Calculated properties

SrCa3O4(11-20) surface (R-3m), 5.2 Å thin film
functional: DFT-PBE
remark: doubtful: it includes the strain energy of another functional's geometry
surface energy: 1.51 J m⁻²

TaMo(100) surface (Cmmm), 11.2 Å thin film
functional: WC
computed electronic band gap: 0.00 eV

inverse Heusler Mn2RuSi (F-43m)
functional: DFT-PBE
remark: doubtful
lattice parameter along the a axis: 5.783 Å
experiment: a = 5.826 Å

MgZnO2(010) surface (Cmmm), 3.9 Å thin film
functional: rigid-ion Morse (force field)
surface energy: 3.03 J m⁻²

Ni2GeSi (Pmc21)
functional: PET-OMat-S (machine-learned potential)
remark: without LO-TO splitting
highest optical phonon frequency at Γ: 363 cm^-1

NaLaO2 (I41/amd), (110) surface, 6.8 Å film
functional: CHGNet 0.3.0 (machine-learned potential)
surface energy: 0.90 J m⁻²

Ga2TeSe, neutral Se-on-Te antisite in a sheet, 36-atom cell
functional: DFT (LDA)
remark: doubtful
CBM depth below vacuum: 4.60 eV

HfZrS2Se2 (Cm)
functional: r²SCAN+D3(BJ)
computed minimum direct band gap: 0.940 eV

Na2CuF4(010) surface (P21/c), 9.2 Å thin film
functional: DFT-PBEsol
⟨dNN⟩: 1.997 Å
distance between the top and bottom atomic planes of the slab: 8.072 Å
shortest interatomic distance: 1.898 Å

ε-TiH2(101) surface, 5.0 Å thin film
functional: DFT-PBEsol
surface energy: 1.54 J m⁻²

ZrAgGe (I4/mmm)
functional: DFT-PBEsol
lattice parameter along the a axis: 3.876 Å
c-axis lattice parameter: 14.30 Å
theoretical density: 8.402 g/cm3
⟨dNN⟩: 2.721 Å
shortest interatomic distance: 2.712 Å

AuCu3Sn4 (P-3m1)
functional: DFT-PBEsol
lattice parameter along the a axis: 4.175 Å
c-axis lattice parameter: 10.23 Å
theoretical density: 9.271 g/cm3
⟨dNN⟩: 2.605 Å
shortest interatomic distance: 2.468 Å

IrSbS (Pmn21), Se substituting for S, 1 in 8
functional: optB88-vdW
remark: doubtful: it includes the strain energy of another functional's geometry
substitutional energy: 0.45 eV

InGaAl2N4 (I-4), neutral In-on-Ga antisite, 40-atom cell, from the pure elements
functional: DFT-PBE
remark: doubtful: it includes the strain energy of another functional's geometry
E_form: 1.37 eV

Li2AgAuO2 (Fmmm)
functional: SevenNet-0 (machine-learned potential)
average volume per atom: 13.8 Å3/atom

Mn3Co3Ge2 (Amm2)
functional: DFT-PBEsol
DOS within ~0.4 eV of EF: 1.161 states/eV per atom
spin polarization around the Fermi energy: -13.94 %
maximum local spin moment: 1.889 μB

Hf4GeSiN8 (C2/m)
functional: SevenNet-l3i5 (machine-learned potential)
B0: 200 GPa

HfGe2TiO8 (C222)
functional: DFT-PBE
enthalpy of formation: -2.41 eV atom⁻¹

CdZnO2 (P-4m2), Mg-on-Zn substitution, substitution level 1/8
functional: DFT-PBEsol
lattice parameter along the a axis: 3.356 Å
c-axis lattice parameter: 4.893 Å
avg. dopant–NN distance (4 neighbors): 1.984 Å
per-atom volume change ΔV/V0: 0.097 %

Pb4SSe2Te (C2/m)
functional: MACE-MPA-0 (machine-learned potential)
remark: without LO-TO splitting
highest optical phonon frequency at Γ: 164 cm^-1

WSnS4 (P-6m2)
functional: DFT (LDA)
computed electronic band gap: 0.00 eV

α-Sn (Fd-3m), (110) surface, 14.1 Å film, hydrogen-capped
functional: DFT (LDA)
remark: doubtful
work function φ: 4.68 eV

Sn2Si6C7Ge (P3m1), P substituting for C (site 5 of 7), 4.76% P
functional: DFT-PBEsol
lattice parameter along the a axis: 3.295 Å
c-axis lattice parameter: 22.16 Å
avg. dopant–NN distance (4 neighbors): 2.232 Å
per-atom volume change ΔV/V0: 2.418 %

NiCuAl (F-43m)
functional: DFT-PBE
lattice parameter along the a axis: 5.579 Å
theoretical density: 5.708 g/cm3
⟨dNN⟩: 2.416 Å
shortest interatomic distance: 2.416 Å

CdGePAs (R3m), (11-20) surface, 4.1 Å film
functional: DFT-PBEsol
ionization energy: 5.44 eV

ReSTe(001) surface (F-43m), 5.1 Å thin film
functional: DFT (LDA)
work function φ: 5.00 eV

In3GaTeSe3 (P3m1)
functional: PBE0
computed electronic band gap: 1.77 eV

rock-salt TiN(001) surface (Fm-3m), 10.5 Å thin film
functional: DFT-PBEsol
surface energy: 1.49 J m⁻²

MgGeO3 (C2/m)
functional: DFT-PBE
average bond length from Ge to its 6 closest atoms: 1.961 Å

LuTaO4 (P2/c), Ir-on-Ta substitution, substitution level 1/4
functional: MACE-MPA-0+D3(BJ) (machine-learned potential)
remark: doubtful: this method may have relaxed the cell to another structure than the given one
substitutional energy: 8.90 eV

FeB-type YNi
functional: DFT-PBEsol
DOS within ~0.2 eV of EF: 0.741 states/eV per atom

NbW(100) surface (Cmmm), 6.4 Å thin film
functional: DFT-PBEsol
surface energy: 3.77 J m⁻²